Calculated properties

With PBEsol, we obtain for CdTe (cadmium telluride) (remark: without LO-TO splitting) a highest Γ-point phonon frequency of 142 1/cm. Experimentally, it has a highest zone-centre phonon of 141 cm⁻¹ (Raman scattering).

Calculations on the Ti-Nb-Mo-Al compound TiNbMoAl [F-43m] with PBEsol (remark: without LO-TO splitting) yield a highest Γ-point phonon frequency of 331 1/cm.

With PET-OMAD-S (machine-learned potential), we obtain for fluorite-type AuGa2 (remark: without LO-TO splitting) a highest Γ-point phonon frequency of 146 1/cm.

Calculations on InCu2Sb (indium copper antimonide) [P-6m2] with PBEsol (remark: without LO-TO splitting) yield a highest Γ-point phonon frequency of 235 1/cm.

With PBEsol, we obtain for antifluorite Li2Se (-1% uniaxial strain along [111]) (remark: without LO-TO splitting) a highest Γ-point phonon frequency of 361 1/cm.

With PBEsol, we obtain for ilmenite MgTiO3 (at 5 GPa) (remark: without LO-TO splitting) a highest Γ-point phonon frequency of 721 1/cm. When MgTiO3 (R-3) at ambient pressure is measured, the highest zone-centre phonon is 714 cm⁻¹ (powder, 293 K, Raman spectroscopy).

With PBEsol, we obtain for villiaumite (NaF) (-1% uniaxial strain along [111]) (remark: without LO-TO splitting) a highest Γ-point phonon frequency of 246 1/cm. In the lab, unstrained NaF (Fm-3m) shows a highest zone-centre phonon of 250.5 cm⁻¹.

Calculations on AuCu3-type ScGa3 with PET-OMAD-S (machine-learned potential) (remark: without LO-TO splitting) yield a highest Γ-point phonon frequency of 246 1/cm.